Computed values

AM05 gives Ta₄MoRuC₂N₄ (Cm) a volume per atom of 11.2 Å³ per atom.
PBEsol gives SiO₂ (P2₁2₁2₁) (biaxial ε∥ = -0.5%, (001) plane) a harmonic mean of the directional hole effective masses of 1.818 m_e, an E(ε) − E(0) of 0.291 meV/atom and a direction-averaged in-plane stress σip (positive for tension) of -0.201 GPa.
HSE06 predicts that Mn2B3 (P63/mmc) (remark: without LO-TO splitting) has a top zone-centre optical mode of 854 cm-1.
r2SCAN predicts that InTa₃Bi₅ (P6/mmm) (biaxial ε∥ = -3%, (101̄0) plane) has a density of states within about 0.2 eV of the Fermi energy of 0.487 states/eV per atom, an E(ε) − E(0) of 15.34 meV/atom and a direction-averaged in-plane stress σip (positive for tension) of -3.046 GPa.
MS-PBEl predicts that In₃Ag₂Co₂Sb₃ (P3m1) (uniaxial strain ε = -3.6% along [11̄00]) has a density of states within about 0.2 eV of the Fermi energy of 0.502 states/eV per atom.
PBEsol+SOC predicts that Cd₆Cu (R3̄) (at the lattice parameters of Ag₆Cu) has a density of states within about 0.2 eV of the Fermi energy of 0.321 states/eV per atom.
r2SCAN gives MnAu₉Pt₂ (P4/mmm) a density of states within about 0.4 eV of the Fermi energy of 0.345 states/eV per atom, a spin polarization near the Fermi level of -9.65 % and a largest single-site spin moment (m_max) of 4.260 Bohr magnetons.
r2SCAN gives HgCuBrI (P3m1) a volume per atom of 32.2 Å³ per atom.
TPSS gives Ta₂IrAl₃ (P6₃/mmc) (remark: doubtful: it includes the strain energy of another functional's geometry) a formation energy of -0.58 eV/atom.
Measurements on unstrained HfSiO4 (I41/amd) find a volume of 10.73 Å³/atom (diffraction). r2SCAN gives HfSiO₄ (I4₁/amd) (biaxial ε∥ = +1%, (001) plane) a volume per atom of 10.8 Å³ per atom.
rSCAN gives Ca₂AsH (P4/nmm) (remark: doubtful: it includes the strain energy of another functional's geometry) a formation energy of -1.11 eV/atom.
r2SCAN gives Y₂AuZn (Fm3̄m) a volume per atom of 22.9 Å³ per atom.
HSE06 predicts that Hf₂CN₄ (P3̄m1) (ε_biax = +3% in the (0001) plane, all other strains zero) (remark: doubtful) has an E(ε) − E(0) of 25.56 meV/atom.
r2SCAN+SOC gives Zr₂Ir₃CuSi₄ (P4̄m2) (biaxial ε∥ = +1%, (001) plane) a calculated electronic band gap of 0.00 eV.
LDA gives CdI2-type HfS₂ (uniaxial strain ε = +2% along [0001]) a harmonic mean of the directional hole effective masses of 0.339 m_e.
PET-OMat-S+D3(BJ) (machine-learned potential) predicts that AgNa₂VSe₄ (I4̄2m) has a lowest zone-center optical phonon frequency (negative if imaginary) of -68.85 cm-1.
r2SCAN predicts that Y₃Co₂Sn₄ (P6̄) has a volume per atom of 21.5 Å³ per atom.
r2SCAN predicts that hexagonal NbB₂ (biaxial ε∥ = +2.4%, (101̄0) plane) has a density of states within about 0.2 eV of the Fermi energy of 0.361 states/eV per atom, an average electron speed at the Fermi level of 8.015 10⁵ m/s, an E(ε) − E(0) of 19.94 meV/atom and a direction-averaged in-plane stress σip (positive for tension) of 13.93 GPa.
TASK gives Rh4Fe (R-3m) (at 4 GPa) (remark: doubtful: the run may have ended in a false, metastable or unconverged electronic or spin state) a total magnetic moment per atom of 0.71 Bohr magnetons per atom.
LDA gives TiNiZn5 (P4/mmm) (+2.4% biaxial strain in the (001) plane) a density of states within about 0.2 eV of the Fermi energy of 0.407 states/eV per atom.
SevenNet-l3i5 (machine-learned potential) predicts that VCrPt6 (P4/mmm) has an arithmetic mean of the Voigt and Reuss shear moduli of 80.05 GPa, a Hill Young's modulus EH of 214.1 GPa, a C11 of 291.8 GPa, a C12 of 181.8 GPa, a C13 of 180.4 GPa and a C33 of 300.5 GPa.
HSE06 gives Cd₃MgS₂Se₂ (R3̄m) a calculated Eg^dir of 1.458 eV.
r2SCAN predicts that Au₅Bi (P2/m) (remark: without LO-TO splitting) has a top zone-centre optical mode of 118 cm-1.
r2SCAN predicts that Ni₅Au (P4/mmm) has a total magnetic moment per atom of 0.60 Bohr magnetons per atom.
r2SCAN gives Sr₃V₂O₈ (C2/m) (remark: doubtful) a harmonic mean of the directional hole effective masses of 2.172 m_e.
r2SCAN+D3(BJ) predicts that C₆H₅IN₂ (P1̄) has a mass density of 2.079 g/cm^3, an avg. NN distance rNN of 1.202 Å, an a-axis length of 6.076 Å, a unit-cell parameter b of 7.424 Å, a lattice parameter c of 9.189 Å and an average distance from the I site to the atoms in its nearest-neighbour shell of 2.376 Å.
r2SCANh predicts that Ag2ZnGa2S5 (Cm) (-1.5% biaxial strain in the (001) plane) has a calculated Eg^dir of 1.681 eV.
r2SCAN predicts that Sn7S5Se2 (C2/m) has a formation energy of -0.41 eV/atom.
PBEsol gives TaNbWMo (P4₂22) a K0 of 247 GPa.
PBEsol gives CuIn4 (I41/a) a density of states within about 0.2 eV of the Fermi energy of 0.423 states/eV per atom.
r2SCAN gives Cs₄Au₂PBi (Amm2) (at the lattice parameters of Cs₄Ag₂PBi) an onset of the high-absorption region (α ≥ 10/μm) of 1.816 eV, a reflectance at 589 nm of 31.50 %, a refractive index n (λ = 589 nm) of 3.416, an Im(ñ) at 589 nm of 0.668, a refractive index n (λ = 193 nm) of 1.184 and an Im(ñ) at 193 nm of 1.057.
HSE03 predicts that layered LiCrO₂ (uniaxial strain ε = +1.6% along [0001]) (remark: not the ground state) has a total magnetic moment per atom of 0.75 Bohr magnetons per atom.